First-principles data

## SrCaRu$_2$O$_6$ in Imm2, No. 44
AM05 results
calculated bandgap energy: 0.00 eV

## Ti$_2$SiGeO$_8$ in Immm, No. 71, under biaxial strain of +1% in the (001) plane
HSE06 hybrid DFT results
calculated bandgap energy: 2.77 eV

## Pb$_4$SnS$_3$Te$_2$ in I4mm, No. 107
DFT-LDA results
remark: doubtful: the gap is so narrow that the bands may be crossed or inverted
calculated bandgap energy: 0.04 eV

## Pb$_2$ZrTiO$_6$ in I4mm, No. 107, under biaxial strain of -1.6% in the (001) plane
DFT (PBEsol) results
calculated bandgap energy: 2.16 eV

## Cd5S4Se in Cm, +3% biaxial strain in the (010) plane
r2SCAN meta-GGA results
calculated bandgap energy: 1.08 eV

## FeGa$_2$Te$_4$ in P$\bar{4}$2m, No. 111
SCAN results
calculated bandgap energy: 0.31 eV

## BiSbS$_3$, ultrathin sheet
GLLB-SC results
calculated bandgap energy: 1.43 eV

## NiCu$_3$Al$_3$ in Cm, No. 8, -2.25% [010] uniaxial strain
DFT (PBEsol) results
calculated bandgap energy: 0.00 eV

## Mg$_2$TiSiO$_6$ in R3, No. 146
HSE06 hybrid DFT results
calculated bandgap energy: 5.12 eV

## RuTe2 in Pa-3, +1% biaxial strain in the (001) plane
DFT (PBE) results
remark: doubtful: the gap is so narrow that the bands may be crossed or inverted
calculated bandgap energy: 0.11 eV
expt.: unstrained RuTe2 (Pa-3): band gap 0.39 eV (single crystal, optical absorption)

## ZnSnS$_2$ in P$\bar{6}$m2, No. 187
rev-vdW-DF2 results
calculated bandgap energy: 0.57 eV

## ordered Si$_{0.5}$Ge$_{0.5}$ in I$\bar{4}$m2, No. 119
HSE06@PBE results
calculated bandgap energy: 1.01 eV
expt.: Si0.5Ge0.5 (alloy, amorphous): optical gap 1.43 eV (film, hydrogenated a-Si,Ge:H, about 50 at.% Ge, magnetron sputtered, Tauc plot)

## ordered Sc$_{0.5}$Ga$_{0.5}$N in R$\bar{3}$m, No. 166, uniaxial strain ∥ [0001]: +1.5%, transverse dimensions constant
DFT (PBE) results
calculated bandgap energy: 1.45 eV

## CdZn$_2$S$_2$Se in I$\bar{4}$m2, No. 119, +2% [100] uniaxial strain
HSE06 hybrid DFT results
calculated bandgap energy: 2.44 eV

## Bi3AlO6 in R3, +3% biaxial strain in the (0001) plane
PBE0@PBE results
calculated bandgap energy: 3.97 eV

## LaAlO$_3$ in P3m1, No. 156
DFT-LDA results
calculated bandgap energy: 1.94 eV
expt.: LaAlO3 (perovskite, R-3c): band gap 5.6 eV

## GaSe, ultrathin sheet
RPBE results
calculated bandgap energy: 2.08 eV

## InBP$_2$ in P3m1, No. 156
PBE+D3(BJ) results
calculated bandgap energy: 0.00 eV

## MgCdGa$_2$Al$_2$O$_8$ in Imm2, No. 44, -1% [100] uniaxial strain
HSE06@PBE results
calculated bandgap energy: 4.46 eV

## CuBiN2 in I-42d
DFT (PBE) results
calculated bandgap energy: 0.00 eV

## FeSi$_2$ in Fmmm, No. 69, in the FeGe$_2$ lattice
DFT (PBE) results
calculated bandgap energy: 0.00 eV
expt.: unstrained FeSi2 (β, Cmce): band gap 0.87 eV (pseudo-direct, approximate)

## BaAl$_2$HfO$_6$ in R32, No. 155
DFT-LDA results
calculated bandgap energy: 3.14 eV

## Be12V in I4/mmm, +0.5% biaxial strain in the (001) plane
DFT-LDA results
calculated bandgap energy: 0.00 eV
expt.: unstrained Be12V (I4/mmm): band gap 0 eV (a metal, no gap)

## ordered MnSe$_{0.25}$Te$_{0.75}$ in P4mm, No. 99, under biaxial strain of -1% in the (001) plane
rev-vdW-DF2 results
calculated bandgap energy: 0.24 eV